How well do first-principles methods describe CsTi2Cl7 (P2/c)?

Volume
- calculated, GGA-PBE: 28.54 Å³/atom
- calculated, r2SCAN+U+rVV10: 25.87 Å³/atom
- calculated, r²SCAN: 26.83 Å³/atom
- measured: 26.16 Å³/atom (diffraction)